Calculated properties

formula	space group	case	theory	remark	result	expt.
Hf₄TiN₅	No. 87	(100) face, 14.1 Å thick film	HSE	doubtful: it includes the strain energy of another functional's geometry	surface energy 2.1 J/m²	-
CdO (cadmium monoxide)	No. 223	(111) face, 3.6 Å thick film	LDA	-	ionization potential 6.2 eV	-
Zr₃Co₄Ge₄	No. 12	substitutional zinc impurity at the cobalt site, 1-in-12 replacement	HISS	-	density of states within about 0.4 eV of the Fermi level 0.301 states/eV per atom	-
MgZrRhZn	No. 216	-	TASK	-	density of states within about 0.4 eV of the Fermi level 0.558 states/eV per atom	-
Ni2AgIn	P-3m1	Sn substituting for In (6-fold site), 1 in 9	r²SCAN+rVV10	-	density of states within about 0.4 eV of the Fermi level 0.746 states/eV per atom	-
4H-zinc monosulfide	-	substitutional hafnium impurity at the zinc site (site 2 of 2), 1-in-16 replacement	r²SCAN	-	lattice constant a 3.834 Å; lattice constant c 12.56 Å; mean distance from the doped site to its 4 nearest neighbours 2.469 Å; change in volume per atom 2.114 %	-
SnS (stannous sulfide)	No. 87	(100) face, 11.1 Å thick film	HISS	-	electron affinity 3.7 eV	SnS (orthorhombic (GeS-type, Pnma)): electron affinity 3.78 eV ((100) face, photoemission plus optical absorption)
BeHgS₂	No. 31	(100) face, 7.4 Å thick film	vdW-DF3-opt1	-	electron affinity 4.4 eV	-
Y₂Rh₂Au	No. 127	(100) face, 3.6 Å thick film	GGA-PBEsol	-	calculated band gap 0.0 eV	-
YRhNiB2C	I-4m2	(100) surface, 3.6 Å film	HSE	-	calculated band gap 0.0 eV	-
La4Bi3Te	I4/mmm	Pb substituting for Bi (site 2 of 2), 6.67% Pb	r²SCAN	-	density of states within about 0.4 eV of the Fermi level 0.308 states/eV per atom	-
Ir₄Ni₅	No. 139	(110) face, 16.5 Å thick film	r²SCAN+rVV10	-	density of states within about 0.2 eV of the Fermi level 1.483 states/eV per atom	-
ZrTi₂C₃	No. 139	(100) face, 9.4 Å thick film	GGA-PBEsol	-	density of states within about 0.2 eV of the Fermi level 0.369 states/eV per atom	-
CdZn₅O₆	No. 6	substitutional aluminum impurity at the zinc site (site 4 of 5), 1-in-10 replacement	HSE	-	calculated widest gap near the Fermi level 1.790 eV; calculated gap between filled and empty levels 0.000 eV	-
TiVRuSi₂	No. 26	-	SG4	doubtful: the cell and its end members may not have kept one structure	energy of mixing from Ti2RuSi2 and V2RuSi2 in the P4/mbm structure 12.23 meV/atom	-
CuRhF₆	No. 163	neutral rhodium-on-copper antisite defect, supercell of 48 atoms	GGA-PBEsol	-	calculated gap between filled and empty levels 0.060 eV	-
MgSb2	Cmce	-	revTPSS	doubtful: it includes the strain energy of another functional's geometry	energy of formation -0.2 eV per atom	-
Ta3MoAs4P4	Cm	-	HSE	-	density of states within about 0.4 eV of the Fermi level 0.215 states/eV per atom	-
CoNi₂Cu₃	No. 6	-	PET-OMat-S (machine-learned potential)	-	volume 11 Å³ per atom	-
Ga₂AlP₂Sb	No. 8	-	GGA-PBEsol	doubtful	static permittivity 14	-
MgLaZnIn	No. 216	substitutional mercury impurity at the indium site, x_Hg = 12.5%	SG4	-	calculated gap between filled and empty levels 0.000 eV	-
Fr2AgF6	Fm-3m	Hg substituting for Ag, 1 in 4	r²SCAN	-	lattice constant a 9.256 Å; mean distance from the doped site to its 6 nearest neighbours 2.143 Å; change in volume per atom 0.594 %	-
Mg₅Sc₃	No. 65	substitutional zirconium impurity at the scandium site (14-fold site), 1-in-12 replacement	vdW-DF2	doubtful: it includes the strain energy of another functional's geometry	substitution energy 0.2 eV	-
RhAsS	No. 198	-	HSEsol	-	calculated smallest direct gap 2.252 eV	-
K₂NaGaH₆	No. 225	-	SG4	doubtful: the cell and its end members may not have kept one structure	energy of mixing from K3GaH6 and Na3GaH6 in the Fm-3m structure -72.46 meV/atom	-
In₇GaSe₈	-	neutral indium monovacancy (site 1 of 3) in a sheet, supercell of 32 atoms	GGA-PBEsol	doubtful	work function 5.2 eV	-
LiNbO3-type lithium metatantalate	-	substitutional barium impurity at the tantalum site, 1-in-8 replacement	PBEsol+SOC	-	net spin moment of the cell 2.991 μB; largest spin moment on one atom 0.505 μB; largest orbital moment on one atom, in size 0.012 μB	-
MgSnZn₂O₄	No. 8	(010) face, 5.0 Å thick film	HSE12	-	calculated smallest direct gap 3.345 eV	-
ScHfIrCo	No. 216	neutral cobalt-on-scandium antisite defect, supercell of 32 atoms	r²SCAN	-	mean outward shift of the defect site's first shell of neighbours -0.014 Å; largest shift of a host atom 0.074 Å	-
Pd₄SeS₇	No. 146	-	TPSS	-	density of states within about 0.4 eV of the Fermi level 0.589 states/eV per atom	-
Ba₂SnTe₃	No. 2	substitutional iodine impurity at the tellurium site (5-fold site), 1-in-18 replacement	r²SCAN	doubtful	net spin moment of the cell 0.000 μB; largest spin moment on one atom 0.000 μB	-
Hf₂TlC MAX phase	-	(101̄0) face, 14.3 Å thick film	r²SCAN	-	work function 3.7 eV	-